First-principles data

carbon (space group Fd3̄m) by r2SCAN -> V/N 5.6 Å³ per atom [observed: volume 5.67 Å³/atom (303 K, diffraction)]
PtAgCu2 (space group I-4m2) by EAM (force field) -> V/N 13.6 Å³ per atom
Zr₂Ni (space group I4/mcm) by MACE-MPA-0 (machine-learned potential) -> V/N 18.7 Å³ per atom [observed: volume 18.32 Å³/atom (diffraction)]
rutile GeO2 (space group P42/mnm), at 12 GPa by rigid-ion Morse (force field) -> V/N 9.0 Å³ per atom [observed: GeO2 (P42/mnm) at ambient pressure: volume 9.22 Å³/atom (diffraction)]
AlBP2 (space group P3m1), +0.5% biaxial strain in the (11-20) plane by PBEsol -> V/N 15.9 Å³ per atom
delta-TiH2 (space group Fm-3m) by r2SCAN -> V/N 7.1 Å³ per atom [observed: volume 7.25 Å³/atom (diffraction)]
RbYS2 (space group R-3m) by MACE-MPA-0 (machine-learned potential) -> V/N 27.9 Å³ per atom [observed: volume 26.95 Å³/atom (302 K, diffraction)]
BN (space group F-43m), +1.2% uniaxial strain along [110] by TPSS -> V/N 6.0 Å³ per atom [observed: unstrained BN (F-43m): volume 5.91 Å³/atom (diffraction)]
WC-type niobium mononitride by r2SCAN -> V/N 10.9 Å³ per atom [observed: volume 10.44 Å³/atom (diffraction)]
A15 Mo₃Ge by LDA -> V/N 14.5 Å³ per atom
AlB₂N₃ (space group I4̄m2), (100) biaxial strain, ε = -0.5% by LDA -> V/N 7.1 Å³ per atom
LaCo₂B₂ (space group I4/mmm) by r2SCAN -> V/N 13.2 Å³ per atom